First-principles data

Co1 Fe1 Pt1 in I4mm, #107, (1 0 0) face, 5.3 Å thick
functional: PBEsol
work function φ: 4.9 eV

Ru in R-3m, (0001) surface, 4.3 Å film
functional: PBEsol
work function φ: 5.2 eV
measured: Ru (P63/mmc): work function 5.4 eV ((0001) face)

AgBrCl, sheet
functional: HSE06
remark: doubtful: the run may have ended in a false, metastable or unconverged electronic or spin state
work function φ: 7.0 eV

Al1 Pt8, (100) surface slab, roughly 8 Å in thickness, a {110} face of the cubic parent, outermost platinum substituted with nickel
functional: r2SCAN
work function φ: 4.2 eV